scheelite CaWO4: theory against experiment

Thermal expansion at 300 K: calculated: PBEsol, quasi-harmonic to first order 13 10⁻⁶/K; r²SCAN, quasi-harmonic to first order 12 10⁻⁶/K; r²SCAN+U 12.6 10⁻⁶/K; DFT (r2SCAN) 10.57 10⁻⁶/K; DFT (PBEsol) 10.65 10⁻⁶/K; r²SCAN, fully quasi-harmonic 12.7 10⁻⁶/K; PET-OMAD-S (machine-learned potential) 10.31 10⁻⁶/K; r²SCAN+U, quasi-harmonic to first order 11.9 10⁻⁶/K | experiment: 14.1 10⁻⁶/K (scheelite, polycrystal, 298 to 1123 K, dilatometry)
C11: calculated: PBE0 142 GPa; optB86b-vdW 148 GPa; hybrid DFT (HSE06) 141 GPa; DFT (PBEsol) 142.8 GPa; PET-OMat-S+D3(BJ) (machine-learned potential) 145.3 GPa; DFT (PBE) 129 GPa; DFT (LDA) 163.7 GPa; MACE-MPA-0 (machine-learned potential) 122 GPa; BLYP 122 GPa; revPBE+D3 138 GPa; rev-vdW-DF2 146 GPa; r²SCAN0 158 GPa; r²SCAN+rVV10 161 GPa; DFT (r2SCAN) 152.3 GPa | experiment: 150.6 GPa (4.2 K, ultrasound velocities); 143 GPa (single crystal, 293 K)
C12: calculated: PBE+D3 61 GPa; PBE0 57.6 GPa; PET-OMat-S (machine-learned potential) 65.19 GPa; MACE-MPA-0 (machine-learned potential) 59.77 GPa; PBE+U 52.9 GPa; DFT (r2SCAN) 68.29 GPa; rVV10 65.5 GPa; DFT (PBE) 51.6 GPa; BEEF-vdW 45.3 GPa; hybrid DFT (HSE06) 57.1 GPa; DFT (LDA) 86.94 GPa; rev-vdW-DF2 64.5 GPa; r²SCANh 67.9 GPa; DFT (PBEsol) 70.54 GPa | experiment: 55.4 GPa (single crystal, 293 K); 61 GPa (scheelite, single crystal, 298 K); 65.2 GPa (1.5 K, ultrasound velocities); 63.5 GPa (300 K, ultrasound velocities)
C13: calculated: DFT (LDA) 52.56 GPa; BLYP 44.7 GPa; B3LYP 46.1 GPa; DFT (r2SCAN) 48.09 GPa; revPBE 40.6 GPa; vdW-DF3-opt2 47.2 GPa; DFT (PBE) 44.3 GPa; revPBE+D3 43.1 GPa; PET-OMat-S (machine-learned potential) 41.88 GPa; DFT (PBEsol) 45.93 GPa; hybrid DFT (HSE06) 44.9 GPa; PBE0 44.9 GPa; PBE+U 43.5 GPa; rev-vdW-DF2 46.3 GPa | experiment: 50.4 GPa (single crystal, 293 K); 56.17 GPa (300 K, ultrasound velocities); 56.2 GPa (at 300 K)
C44: calculated: PBE0 31 GPa; rVV10 33.3 GPa; vdW-DF-cx 31.5 GPa; vdW-DF3-opt2 32.4 GPa; DFT (LDA) 31.12 GPa; r²SCANh 34.7 GPa; DFT (r2SCAN) 34.13 GPa; PET-OMAD-S (machine-learned potential) 28.22 GPa; B3LYP 30.3 GPa; DFT (PBEsol) 28.04 GPa; revTPSS 29.7 GPa; r²SCAN+D3 35.3 GPa; DFT (PBE) 27.7 GPa; hybrid DFT (HSE06) 30.6 GPa | experiment: 33.609 GPa (single crystal); 33.5 GPa (tetragonal, single crystal, 298 K); 34 GPa (single crystal, 293 K)
C33: calculated: PBE+D3 124 GPa; vdW-DF-cx 129 GPa; DFT (PBE) 113 GPa; BEEF-vdW 106 GPa; B3LYP 118 GPa; r²SCAN0 140 GPa; r²SCANh 137 GPa; DFT (LDA) 148.4 GPa; DFT (PBEsol) 128.7 GPa; RPBE 93.7 GPa; PBE0 124 GPa; DFT (r2SCAN) 135.6 GPa; PBE+U 114 GPa; hybrid DFT (HSE06) 123 GPa | experiment: 125 GPa (scheelite, single crystal, 298 K)